DFT results

DFT (r2SCAN) gives LaCoNi (P-6m2) a field gradient Vzz (La) of -7.51 ×10²¹ V/m², a field gradient's asymmetry (La) of 0.22, a quadrupole coupling size (La) of 37.4 MHz, a highest NQR line (La) of 7.97 MHz, a field gradient Vzz (Co) of 1.03 ×10²¹ V/m² and a field gradient's asymmetry (Co) of 0.68. DFT (r2SCAN) gives orthorhombic Ca2Pd4Si3 (Cmce) a field gradient Vzz (Ca) of 0.76 ×10²¹ V/m², a field gradient's asymmetry (Ca) of 0.15, a quadrupole coupling size (Ca) of 0.747 MHz and a highest NQR line (Ca) of 0.160 MHz. r2SCAN+rVV10 gives SmH2Br (R-3m) a field gradient Vzz (Br) of 2.71 ×10²¹ V/m², a field gradient's asymmetry (Br) of 0.00, a quadrupole coupling size (Br) of 20.2 MHz and a highest NQR line (Br) of 10.1 MHz. r2SCAN+rVV10 predicts that rhombohedral FrTlH (R-3m) has a field gradient Vzz (Fr) of 4.26 ×10²¹ V/m², a field gradient's asymmetry (Fr) of 0.00, a field gradient Vzz (Tl) of 1.49 ×10²¹ V/m², a field gradient's asymmetry (Tl) of 0.00, a field gradient Vzz (H) of 0.34 ×10²¹ V/m² and a field gradient's asymmetry (H) of 0.00. DFT (r2SCAN) predicts that AlB2-type vanadium diboride (P6/mmm) has a field gradient Vzz (V) of 1.52 ×10²¹ V/m², a field gradient's asymmetry (V) of 0.00, a quadrupole coupling size (V) of 1.91 MHz, a highest NQR line (V) of 0.410 MHz, a field gradient Vzz (B) of 0.29 ×10²¹ V/m² and a field gradient's asymmetry (B) of 0.00. In the lab, VB2 (P6/mmm) shows a quadrupole coupling of 2.18 MHz (for V, give or take 0.17, for ⁵¹V, by nuclear magnetic resonance). DFT (r2SCAN) predicts that Ti2RhZn (P4/mmm) has a field gradient Vzz (Zn) of 1.11 ×10²¹ V/m², a field gradient's asymmetry (Zn) of 0.00, a quadrupole coupling size (Zn) of 3.29 MHz and a highest NQR line (Zn) of 0.986 MHz. DFT (r2SCAN) gives triclinic PbCuAsO4 (P-1) a field gradient Vzz (Pb) of -19.3 ×10²¹ V/m², a field gradient's asymmetry (Pb) of 0.50, a field gradient Vzz (Cu) of -9.22 ×10²¹ V/m², a field gradient's asymmetry (Cu) of 0.24, a quadrupole coupling size (Cu) of 49.1 MHz and a highest NQR line (Cu) of 24.8 MHz. DFT (r2SCAN) gives rhombohedral Ti4Pd2Zn (R-3m) a field gradient Vzz (Pd) of 1.61 ×10²¹ V/m², a field gradient's asymmetry (Pd) of 0.00, a quadrupole coupling size (Pd) of 25.7 MHz, a highest NQR line (Pd) of 7.71 MHz, a field gradient Vzz (Zn) of -0.24 ×10²¹ V/m² and a field gradient's asymmetry (Zn) of 0.00. DFT (r2SCAN) gives double perovskite Ba2YIrO6 a field gradient Vzz (Ba) of 0.00 ×10²¹ V/m², a field gradient Vzz (Y) of 0.00 ×10²¹ V/m², a field gradient Vzz (Ir) of 0.00 ×10²¹ V/m², a field gradient Vzz (O) of 6.73 ×10²¹ V/m², a field gradient's asymmetry (O) of 0.00 and a quadrupole coupling size (O) of 4.17 MHz. DFT (r2SCAN) predicts that Cu2ZrSb2O4Se2 (I4/mmm) has a field gradient Vzz (O) of -3.20 ×10²¹ V/m², a field gradient's asymmetry (O) of 1, a quadrupole coupling size (O) of 1.98 MHz, a highest NQR line (O) of 0.525 MHz, a field gradient Vzz (Se) of 9.27 ×10²¹ V/m² and a field gradient's asymmetry (Se) of 0.00. DFT (r2SCAN) predicts that Fe4CoRhSi2 (P-4m2) has a field gradient Vzz (Si) of 0.60 ×10²¹ V/m² and a field gradient's asymmetry (Si) of 0.43. r2SCAN+U gives Na3Y2MoO6 (C2/m) a field gradient Vzz (Y) of 7.04 ×10²¹ V/m², a field gradient's asymmetry (Y) of 0.04, a field gradient Vzz (Mo) of 1.05 ×10²¹ V/m², a field gradient's asymmetry (Mo) of 0.34, a quadrupole coupling size (Mo) of 0.559 MHz and a highest NQR line (Mo) of 0.164 MHz. DFT (r2SCAN) predicts that monoclinic Pd3Cu2In2 (C2/m) has a field gradient Vzz (Cu) of 0.90 ×10²¹ V/m², a field gradient's asymmetry (Cu) of 0.96, a quadrupole coupling size (Cu) of 4.78 MHz, a highest NQR line (Cu) of 2.74 MHz, a field gradient Vzz (In) of 6.66 ×10²¹ V/m² and a field gradient's asymmetry (In) of 0.20. r2SCAN+U+rVV10 gives RbCdVBr6 (C2) a field gradient Vzz (V) of 6.66 ×10²¹ V/m², a field gradient's asymmetry (V) of 0.70, a quadrupole coupling size (V) of 8.38 MHz and a highest NQR line (V) of 1.70 MHz. DFT (r2SCAN) predicts that hexagonal TiPdSn (P63/mmc) has a field gradient Vzz (Ti) of -4.32 ×10²¹ V/m², a field gradient's asymmetry (Ti) of 0.11, a quadrupole coupling size (Ti) of 25.8 MHz, a highest NQR line (Ti) of 5.53 MHz, a field gradient Vzz (Pd) of 1.88 ×10²¹ V/m² and a field gradient's asymmetry (Pd) of 0.01. r2SCAN+U predicts that trigonal RbCaPuCl6 (P-31c) has a field gradient Vzz (Rb) of -0.45 ×10²¹ V/m², a field gradient's asymmetry (Rb) of 0.57, a quadrupole coupling size (Rb) of 1.44 MHz, a highest NQR line (Rb) of 0.758 MHz, a field gradient Vzz (Ca) of 0.36 ×10²¹ V/m² and a field gradient's asymmetry (Ca) of 0.43. DFT (r2SCAN) predicts that orthorhombic BiCu3Se4 (Pmn21) has a field gradient Vzz (Bi) of 0.84 ×10²¹ V/m², a field gradient's asymmetry (Bi) of 0.38, a quadrupole coupling size (Bi) of 8.61 MHz and a highest NQR line (Bi) of 1.42 MHz. DFT (r2SCAN) gives BaAu11Zn (C2/m) a field gradient Vzz (Ba) of -0.71 ×10²¹ V/m², a field gradient's asymmetry (Ba) of 0.76, a quadrupole coupling size (Ba) of 4.03 MHz, a highest NQR line (Ba) of 2.20 MHz, a field gradient Vzz (Zn) of -7.03 ×10²¹ V/m² and a field gradient's asymmetry (Zn) of 0.38. DFT (r2SCAN) gives monoclinic Na3Sr2RuO6 (C2/m) a field gradient Vzz (Sr) of 8.29 ×10²¹ V/m², a field gradient's asymmetry (Sr) of 0.38, a quadrupole coupling size (Sr) of 61.2 MHz, a highest NQR line (Sr) of 10.1 MHz, a field gradient Vzz (Ru) of -1.44 ×10²¹ V/m² and a field gradient's asymmetry (Ru) of 0.65. DFT (r2SCAN) gives hexagonal Ta4AlSiC2 (P-6m2) a field gradient Vzz (Al) of -4.03 ×10²¹ V/m², a field gradient's asymmetry (Al) of 0.00, a quadrupole coupling size (Al) of 14.3 MHz, a highest NQR line (Al) of 4.28 MHz, a field gradient Vzz (Si) of -4.86 ×10²¹ V/m² and a field gradient's asymmetry (Si) of 0.00. r2SCAN+rVV10 gives monoclinic C11H11BrN2O2 (P21) a field gradient Vzz (Br) of 65.8 ×10²¹ V/m², a field gradient's asymmetry (Br) of 0.06, a quadrupole coupling size (Br) of 491 MHz and a highest NQR line (Br) of 246 MHz. r2SCAN+rVV10 predicts that orthorhombic Cs2CuNbSe4 (Fddd) has a field gradient Vzz (Se) of 8.25 ×10²¹ V/m² and a field gradient's asymmetry (Se) of 0.42. DFT (r2SCAN) gives orthorhombic La4AcN5 (Immm) a field gradient Vzz (Ac) of 16.8 ×10²¹ V/m² and a field gradient's asymmetry (Ac) of 0.68. DFT (r2SCAN) predicts that CeCu5Sn (Pnma) has a field gradient Vzz (Sn) of -7.98 ×10²¹ V/m² and a field gradient's asymmetry (Sn) of 0.08.